[SevenNet-l3i5 (machine-learned potential)] monoclinic In₂Ga₄As₃P₃ [Cm]: volume = 24.0 Å³/atom
[DFT-PBE] monoclinic MgSiO₃ [C2/m], (100) surface plane, 5.2 Å film (remark: doubtful: it includes the strain energy of another functional's geometry): surface energy = 0.80 J/m2
[PBE+D3] orthorhombic LiInSe₂, (010) surface plane, 8.6 Å film: electron affinity = 4.16 eV
[WC] hcp Y, (101̄1) surface plane, 5.4 Å film: work function = 3.20 eV; vs measured: Y (hcp, P63/mmc): work function 3.1 eV (polycrystal)
[LAK] orthorhombic Pb₃Se₂Te [Immm], (001) surface plane, 6.6 Å film (remark: doubtful: it includes the strain energy of another functional's geometry): surface energy = 0.56 J/m2
[vdW-DF2] tetragonal Mg₂AgCuAs₂ [P4̄m2], (001) surface plane, 6.6 Å film (remark: doubtful): density of states within about 0.2 eV of the Fermi level = 0.075 states/eV per atom
[DFT-r2SCAN] TaNbC2 [P-6m2], Pb substituting for Ta (site 1 of 2), 1 in 9: density of states within about 0.4 eV of the Fermi level = 0.385 states/eV per atom
[DFT-PBEsol] Zr4TaC5 [I4/mmm], (110) surface, 9.2 Å film: computed band gap = 0.00 eV
[r2SCAN+D3(BJ)] monoclinic Nb₂Mo₄IrPt [Pm], neutral Mo-on-Nb antisite defect (site 2 of 2), 32-atom cell, from the pure elements (remark: doubtful: it includes the strain energy of another functional's geometry): formation energy = 0.60 eV
[DFT (LDA)] L12 LaPd3 [Pm-3m], (111) surface, 12.2 Å film (remark: doubtful: it includes the strain energy of another functional's geometry): surface energy = 1.45 J/m2
[PET-OMAD-S (machine-learned potential)] orthorhombic ZrTiN [Cmmm]: shear modulus (Hill average) = 118.0 GPa, Young's modulus (Hill average) = 291.4 GPa
[DFT-PBEsol] monoclinic Mg₅HgSTe₃Se₂ [Cm]: mean distance from Te to its 4 nearest neighbours = 2.774 Å, mean distance from Se to its 4 nearest neighbours = 2.607 Å
[DFT (LDA)] zinc blende Si₀.₅Ge₀.₅, (110) surface plane, 15.8 Å film, hydrogen-capped (remark: doubtful: it includes the strain energy of another functional's geometry): surface energy relative to the bulk and H2 molecules = 0.204 J/m²
[PET-OMAD-S (machine-learned potential)] monoclinic ordered CuBr₀.₅Cl₀.₅ [Cm]: formation energy = -0.35 eV/atom
[DFT-PBE] rhombohedral Y₃TlZnAsP₃ [R3m]: formation energy = -0.82 eV/atom
[PET-MAD-S 1.6 (machine-learned potential)] Sn3SiSSe7 [P1]: formation energy = -0.43 eV/atom
[HSE06@PBE] hexagonal InTe [P6₃/mmc]: computed band gap = 0.71 eV; vs measured: InTe (P63/mmc): band gap 2.1 eV (film, 1 layer, scanning tunnelling spectroscopy)
[DFT (LDA)] hexagonal Ni₆PGaSn [P6̄]: volume = 11.7 Å³/atom
[DFT-r2SCAN] Ge5C [P3m1]: density of states within about 0.4 eV of the Fermi level = 0.088 states/eV per atom
[DFT-r2SCAN] BaPtSi3 [I4mm], Rb substituting for Ba, 1 in 5: substitution energy = 2.30 eV
[PET-MAD-S 1.6 (machine-learned potential)] Ta6CN2 [P312]: volume = 13.5 Å³/atom
[DFT-PBEsol] monoclinic BaSeS₃ [P2₁/m]: lattice constant a = 5.743 Å, lattice constant b = 6.614 Å, lattice constant c = 7.189 Å, density = 4.010 g/cm³, mean distance to the nearest neighbour = 2.411 Å, β of the conventional cell = 108.6 °
[PBE0@PBE] orthorhombic LaSbO₄ [Pbcn], (010) surface plane, 12.9 Å film: computed smallest direct gap = 5.172 eV
[r2SCAN+D3(BJ)-ATM] Ga2TeSe [R3m], sheet, 4 layers (remark: doubtful): ionization energy = 4.29 eV